DFT results

- PbCdSe2 in Pnma: a Pourbaix diagram (r2SCAN+rVV10, with tabulated energies of ions and oxides) largest driving force to decompose in water at pH 13 from −0.7 to 0.7 V 0.66 eV per atom
- orthorhombic Ni2Pd4As3 in #38: r2SCAN meta-GGA density 9.82 g/cm³, cohesive energy 4.14 eV/atom, states at Fermi level 0.60 per eV per atom
- monoclinic CrICl2 in #12: r2SCAN+U+rVV10 net magnetic moment 0.0 μB per atom
- monoclinic BaMnO2 in #14: r2SCAN+U volume 17 Å³ per atom
- triclinic Li3Fe2SnO6 in #2: r2SCAN+U formation energy -1.9 eV per atom
- tetragonal BaAg2SiS4 in #121: HSE06 hybrid DFT theoretical least direct gap 2.62 eV, density 4.54 g/cm³, energy above competing phases -36 meV/atom [observed: smallest direct gap 2.7 eV (powder, diffuse reflectance)]
- tetragonal Tl2PdF4 in #123: r2SCAN+rVV10 density 7.07 g/cm³, energy above competing phases 57 meV/atom, cohesive energy 3.52 eV/atom
- KCuZr2S4 in R-3m: r2SCAN meta-GGA volume 20 Å³ per atom
- cubic barium indium niobate (Ba2InNbO6) in #225: r2SCAN meta-GGA energy to give off O2 7.15 eV per molecule, mass that the first step gives off as O2 4.8 %
- orthorhombic dicalcium germanide: r2SCAN+rVV10 formation energy -0.7 eV per atom
- cubic Mg6NiO8 in #225: r2SCAN+U volume 10 Å³ per atom
- monoclinic Cs2CoS3 in #12: r2SCAN meta-GGA theoretical least direct gap 0.60 eV
- α-SnSe in Pnma: DFT (PBE) net magnetic moment 0.0 μB per atom
- rhombohedral EuSeO3 in #160: r2SCAN meta-GGA largest atomic moment 6.80 μB, magnetisation 1.04 T, lead of parallel spins over the best other order 2 meV per magnetic atom
- tetragonal BaB8C in #123: DFT (PBE) volume 11 Å³ per atom
- tetragonal BaCr2F6 in #98: r2SCAN+U volume 15 Å³ per atom
- rhombohedral InTaI6 in #148: r2SCAN meta-GGA formation energy -0.5 eV per atom
- monoclinic lithium manganese(III) oxide (LiMnO2) in #14: r2SCAN linear response, Monte Carlo Néel temperature by linear response 373 K [observed: LiMnO2 (Pmmn): Néel temperature 261.5 K (by neutron diffraction, on a powder)]
- monoclinic MoReCl7 in #12: r2SCAN+rVV10 formation energy -1.1 eV per atom
- orthorhombic CsTaB2O6 in #38: r2SCAN+rVV10 density 4.94 g/cm³, cohesive energy 6.70 eV/atom
- shandite-type Co3InSnS2: r2SCAN meta-GGA shear modulus 72 GPa, Young's modulus 178 GPa
- orthorhombic tellurium diiodide (TeI2) in #62: r2SCAN+rVV10 formation energy 0.1 eV per atom
- tetragonal UNSe in #129: r2SCAN+rVV10 volume 17 Å³ per atom
- cubic Rb2MgBeF6 in #225: r2SCAN meta-GGA theoretical band gap 8.5 eV
- GdCr2Si2 in I4/mmm: r2SCAN meta-GGA formation energy -0.5 eV per atom
- tetragonal LaPtBr in #129: r2SCAN+rVV10 volume 25 Å³ per atom
- arsenolite (arsenic trioxide) in #227: r2SCAN+D4 density 3.96 g/cm³, energy above competing phases 9 meV/atom [observed: density 3.89 g/cm³ (arsenolite, molecular As4O6 form)]
- monoclinic TlCr4VS8 in #8: r2SCAN meta-GGA net magnetic moment 0.1 μB per atom
- Sc4N2S3 in Pnnm: HSE06 hybrid DFT theoretical band gap 2.1 eV
- Co9O10 in C2: r2SCAN+U formation energy -1.2 eV per atom
- monoclinic Li7Rh in #11: r2SCAN meta-GGA volume 17 Å³ per atom
- tetragonal Li2EuSb2 in #129: DFT (PBE) density 5.66 g/cm³, energy above competing phases 32 meV/atom, cohesive energy 2.87 eV/atom, states at Fermi level 0.63 per eV per atom